PBEsol gives hexagonal Nd-Cu-Al compound NdCuAl (space group P-62m, #189) an E_form of -0.4 eV atom⁻¹.

LDA gives rhombohedral Sr2TeI2 (space group R-3m, #166) a volume per atom of 39 A^3/atom.

BEEF-vdW gives hexagonal Mg4CuPdGe2 (magnesium copper palladium germanide) (space group P-6m2, #187) (+1% [1-100] uniaxial strain) a volume per atom of 19 A^3/atom.

HSE06 predicts that monoclinic sodium cyanamide (space group C2/m, #12) has a calculated minimum direct band gap of 4.478 eV.

PET-OMat-S (machine-learned potential) predicts that orthorhombic Zr-Ti-Co-Cu compound Zr2TiCo3Cu6 (space group Fmmm, #69) (biaxially strained by -1.6% in the (001) plane) has an elastic strain energy of 4.780 meV/atom and a mean biaxial stress (tension positive) of -3.604 GPa.

r²SCAN predicts that HfSn2PtS8 (space group C2/m) (remark: doubtful) has a hole eff. mass (directional harmonic avg.) of 0.979 m_0.

HSE06 gives cubic Mn-Ir compound Mn2Ir (space group Fd-3m, #227) a magnetization M of 1.1 μB/atom.

r²SCAN predicts that monoclinic Ir-Ni compound Ir7Ni3 (space group C2/m, #12) has a calculated bandgap energy of 0.0 eV.

r²SCAN predicts that cubic CsLi3Ta4S12 (cesium lithium tantalum sulfide) (space group Im-3, #204) (remark: doubtful) has a hole eff. mass (directional harmonic avg.) of 0.167 m_0.

GW (G0W0 from r2SCAN) predicts that trigonal KFeAlH6 (potassium iron aluminum hydride) (space group P312, #149) has a calculated minimum direct band gap of 2.741 eV.

PET-OMat-S (machine-learned potential) predicts that monoclinic Mg2PbSnS4 (magnesium lead tin sulfide) (space group P2/m, #10) has a volume per atom of 22 A^3/atom.

r²SCAN gives monoclinic Ta-Nb compound Ta8Nb3 (space group C2/m, #12) (at p = 4.5 GPa) an a of 15.43 angstrom, a unit cell dimension b of 4.627 angstrom, a lattice constant c of 5.448 angstrom, a calculated density of 14.74 g cm⁻³, a mean nearest-neighbour (NN) spacing of 2.817 angstrom and a minimum first-shell distance around Nb of 2.802 angstrom.

PBE0@PBE gives tetragonal yttrium tantalate (space group P-4m2, #115) (in the BiTaO4 lattice) a calculated minimum direct band gap of 5.284 eV. In experiments on unstrained YTaO4 (C2/c), the band gap is 5.0 eV (transmittance).

GW (G0W0 from HSE06) gives triclinic C8H6F3NO (space group P-1, #2) a calculated minimum direct band gap of 6.543 eV.

r²SCAN predicts that tetragonal Fe-Ni-Cu compound FeNi9Cu2 (space group P4/mmm, #123) (-2.4% [001] uniaxial strain) has a volume per atom of 11 A^3/atom.

PBEsol+SOC predicts that trigonal KCuMnCl6 (potassium copper manganese chloride) (space group P312, #149) has a magnetization M of 0.3 μB/atom.